At the DFT (PBEsol) level, Mo3Ni (Pm-3m) (remark: without LO-TO splitting) shows an ω_max(Γ) of 268 1/cm.
In the lab, unstrained HgS (cinnabar, P3121) shows a highest zone-centre phonon of 347.6 cm⁻¹ (powder, Raman spectroscopy). At the PET-OMat-S+D3(BJ) (machine-learned potential) level, cinnabar (HgS) (P3221) (-1% biaxial strain in the (0001) plane) (remark: without LO-TO splitting) shows an ω_max(Γ) of 319 1/cm.
According to DFT (PBEsol), rock-salt LaSe (Fm-3m) (remark: without LO-TO splitting) has an ω_max(Γ) of 188 1/cm.
At the PET-OMat-S (machine-learned potential) level, tetragonal La2BiAlO6 (No. 123) (remark: without LO-TO splitting) shows an ω_max(Γ) of 773 1/cm.
According to DFT (PBEsol), trigonal CdHgZnTe3 (No. 156) (ε_biax = -1.2% in the (0001) plane) (remark: without LO-TO splitting) has an ω_max(Γ) of 180 1/cm.
At the SevenNet-l3i5 (machine-learned potential) level, Ba4Cu2P3Cl3 (C2/m) (remark: doubtful: it relaxed to a cell whose proportions differ from the given one's by over 8%; without LO-TO splitting) shows an ω_max(Γ) of 498 1/cm.
At the DFT (PBEsol) level, cubic TiAl3 (remark: without LO-TO splitting) shows an ω_max(Γ) of 353 1/cm.
At the PBEsol+U level, trigonal Cu3In2ScO6 (No. 164) (remark: without LO-TO splitting) shows an ω_max(Γ) of 719 1/cm.
At the EAM (force field) level, Fe9PtPdNi (Amm2) (remark: without LO-TO splitting) shows an ω_max(Γ) of 267 1/cm.
At the DFT-LDA level, rhombohedral HAsTe3 (No. 148) (remark: without LO-TO splitting) shows an ω_max(Γ) of 663 1/cm.
At the DFT-LDA level, orthorhombic SnSe (No. 62) (ε_biax = -1.6% in the (100) plane) (remark: without LO-TO splitting) shows an ω_max(Γ) of 179 1/cm.
According to PET-MAD-S 1.6 (machine-learned potential), tetragonal SiGe2C (No. 115) (uniaxial strain ∥ [100]: +1.5%) (remark: without LO-TO splitting) has an ω_max(Γ) of 579 1/cm.